DFT results

With DFT (PBE), we obtain for Nb₂Zr₂N₃ (space group I4/mmm) (ε_[110] = +3.6%, uniaxial) a volume of 13.1 A^3/atom.
Calculations on alpha-AlF₃ (space group R3̄c) (ε_biax = +2% in the (0001) plane) with PET-OMat-S (machine-learned potential) yield a volume of 12.0 A^3/atom. In experiments on unstrained AlF3 (R-3c), the volume is 10.90 Å³/atom (diffraction).